PBEsol gives MoFe₂B₄ (Immm) a mean atomic volume of 8.1 Å³ per atom. Experiment gives it a volume of 8.47 Å³/atom (diffraction).

PBE predicts that ordered Hf₀.₂₅Zr₀.₇₅O₂ (I4̄2m) has a mean atomic volume of 11.5 Å³ per atom.

AM05 predicts that CdSnO₃ (R32) has a mean atomic volume of 13.2 Å³ per atom.

PET-MAD-S 1.6 (machine-learned potential) gives AlIn3P2Sb2 (Cm) a mean atomic volume of 28.6 Å³ per atom.

PBEsol predicts that ordered Ge₀.₁₂₅Si₀.₈₇₅ (C2/m) has a mean atomic volume of 20.4 Å³ per atom.

r2SCAN+D3(BJ)-ATM predicts that CsCNS (Pnma) has a mean atomic volume of 26.1 Å³ per atom. Experiment gives it a volume of 26.31 Å³/atom (diffraction).

PET-OMAD-S (machine-learned potential) gives ordered Al₀.₅Ga₀.₅As (P4/mmm) a mean atomic volume of 18.3 Å³ per atom.

PBEsol gives hcp Sc a mean atomic volume of 23.6 Å³ per atom. In experiments on it, the volume is 24.81 Å³/atom (diffraction).

PBEsol predicts that ordered Mg₀.₅Cd₀.₅In₂O₄ (F4̄3m) has a mean atomic volume of 13.4 Å³ per atom.

PBEsol predicts that NbZrCN (P4/mmm) has a mean atomic volume of 11.4 Å³ per atom.

PET-OMAD-S+D3(BJ) (machine-learned potential) predicts that wurtzite MgTe (P63mc) has a mean atomic volume of 32.0 Å³ per atom. When MgTe (P63mc) is measured, the volume is 32.42 Å³/atom (diffraction).

LDA predicts that CoPd₂Ni (Pmmm) has a mean atomic volume of 12.2 Å³ per atom.

EAM (force field) predicts that W4Ag (Fmmm) has a mean atomic volume of 16.4 Å³ per atom.

PET-OMAD-S (machine-learned potential) gives ordered Ta₀.₂₅Nb₀.₇₅ (Fm3̄m) a mean atomic volume of 17.6 Å³ per atom.

PBE+D3(BJ) gives CdHgBr4 (C2/m) a mean atomic volume of 29.6 Å³ per atom.

PET-MAD-S 1.6 (machine-learned potential) gives ordered In₀.₆Al₀.₄P (R3m) a mean atomic volume of 23.6 Å³ per atom.